{"compound": "NiAgAl3", "space_group": "P3m1", "method": "PET-OMAD-S (machine-learned potential)", "atomic volume [Å³ per atom]": 15.4}
{"compound": "Sn2OH2", "space_group": "C2/m, No. 12", "system": "(010)-plane biaxial strain: -1.5%", "method": "LDA", "atomic volume [Å³ per atom]": 14.6}
{"compound": "Hf2TiSiO8", "space_group": "I-4m2, No. 119", "system": "(001)-plane biaxial strain: +2%", "method": "PET-OMat-S+D3(BJ) (machine-learned potential)", "atomic volume [Å³ per atom]": 11.8}
{"compound": "Pt5NiGe2Si2", "space_group": "Cm, No. 8", "system": "(001)-plane biaxial strain: -3%", "method": "LDA", "atomic volume [Å³ per atom]": 14.2}
{"compound": "cubic Cs3AlF6", "system": "+1% uniaxial deformation along [111]", "method": "r²SCAN", "atomic volume [Å³ per atom]": 19.9, "experiment": "unstrained Cs3AlF6 (Fm-3m): volume = 20.26 Å³/atom (diffraction)"}
{"compound": "Ta2O5", "space_group": "Cmmm, No. 65", "method": "MACE-MPA-0+D3(BJ) (machine-learned potential)", "atomic volume [Å³ per atom]": 14.1, "experiment": "Ta2O5 (Pmmm): volume = 12.73 Å³/atom (diffraction)"}
{"compound": "Sr2ZrO4", "space_group": "Pbam", "system": "+1% biaxial strain in the (010) plane", "method": "rigid-ion Morse (force field)", "atomic volume [Å³ per atom]": 15.6}
{"compound": "Al2NP", "space_group": "R3m", "method": "PET-OMAD-S (machine-learned potential)", "atomic volume [Å³ per atom]": 15.0}
{"compound": "alpha-Sn", "system": "2 GPa", "method": "PBE", "atomic volume [Å³ per atom]": 34.8, "experiment": "Sn (Fd-3m) at ambient pressure: volume = 34.19 Å³/atom (diffraction)"}
{"compound": "LiHS", "space_group": "Ama2, No. 40", "method": "PBE+D3", "atomic volume [Å³ per atom]": 15.3, "experiment": "volume = 15.90 Å³/atom (diffraction)"}
{"compound": "Hf3Si3N8", "space_group": "P31c, No. 159", "method": "PET-OMAD-S (machine-learned potential)", "atomic volume [Å³ per atom]": 13.3}
{"compound": "ordered PtSi0.25Ge0.75", "space_group": "Pm, No. 6", "method": "PBE", "atomic volume [Å³ per atom]": 16.5}
{"compound": "CuCdZn2O4", "space_group": "P3m1", "method": "PBE", "atomic volume [Å³ per atom]": 13.3}
{"compound": "NbTi3O8", "space_group": "P2/m", "method": "GFN1-xTB (tight binding)", "atomic volume [Å³ per atom]": 9.5}
{"compound": "ErS", "space_group": "F-43m, No. 216", "system": "(001)-plane biaxial strain: -0.75%", "method": "PET-OMat-S (machine-learned potential)", "atomic volume [Å³ per atom]": 27.7, "experiment": "unstrained ErS (Fm-3m): volume = 20.15 Å³/atom (diffraction)"}
{"compound": "PbSiC2", "space_group": "P3m1, No. 156", "system": "(10-10)-plane biaxial strain: -0.5%", "method": "PET-OMat-S (machine-learned potential)", "atomic volume [Å³ per atom]": 14.3}